{"compound": "ScPtNiZn", "space_group": "F222, No. 22", "method": "GGA-PBEsol", "volume [A^3/atom]": 14}
{"compound": "HfTiNbSn", "space_group": "P4mm, No. 99", "method": "r2SCAN meta-GGA", "calculated band-gap energy [eV]": 0.0}
{"compound": "α-Bi2O3", "space_group": "P21/c", "system": "at 10 GPa", "method": "HSE06 hybrid DFT", "calculated lowest direct band-gap energy E_dir [eV]": 3.308, "expt.": "Bi2O3 (β, tetragonal, P-421c) at ambient pressure: band gap = 2.58 eV"}
{"compound": "MoP2", "space_group": "C2/m, No. 12", "system": "at p = 12 GPa", "method": "DFT-LDA", "calculated band-gap energy [eV]": 0.0, "expt.": "MoP2 (orthorhombic Cmc21) at ambient pressure: band gap = 0 eV (metallic, no gap)"}
{"compound": "Ba2SrCu6Al3", "space_group": "C2/m, No. 12", "method": "GGA-PBEsol", "ΔHf [eV/atom]": -0.2}
{"compound": "Ga7AlS8", "space_group": "P3m1, No. 156", "system": "+0.5% [11-20] uniaxial strain", "method": "rVV10", "softest optical mode frequency at q = 0 (negative if unstable) [cm^-1]": 15.30}
{"compound": "Al3P2As", "space_group": "I-4m2", "method": "HSE06 hybrid DFT", "calculated lowest direct band-gap energy E_dir [eV]": 2.594, "orientationally averaged effective hole mass (harmonic average) [m₀]": 0.315, "modulus of rigidity (Hill average) [GPa]": 49.14, "E_Hill [GPa]": 123.9, "elastic stiffness c11 [GPa]": 161.0, "elastic stiffness c12 [GPa]": 34.02}
{"compound": "PtAlSi", "space_group": "P4/nmm, No. 129", "method": "TASK", "density of states N(E) averaged over approximately EF ± 0.2 eV [states/eV per atom]": 0.290}
{"compound": "Pt3Ag2Cu", "space_group": "P-3m1", "method": "r2SCAN meta-GGA", "ΔHf [eV/atom]": -0.1}
{"compound": "hcp Fe", "system": "-0.75% (11-20) biaxial strain", "method": "r2SCAN-L", "volume [A^3/atom]": 10, "expt.": "unstrained Fe (Im-3m): volume = 11.70 Å³/atom (8 K, diffraction)"}
{"compound": "Ti2VWN2", "space_group": "P4mm, No. 99", "method": "PET-MAD-S 1.6 (machine-learned potential)", "remark": "without LO-TO splitting", "maximum zone-center phonon frequency (no LO-TO splitting) [cm^-1]": 524}
{"compound": "A15 V3Ga", "system": "-1.5% (001) biaxial strain", "method": "DFT-LDA", "volume [A^3/atom]": 13}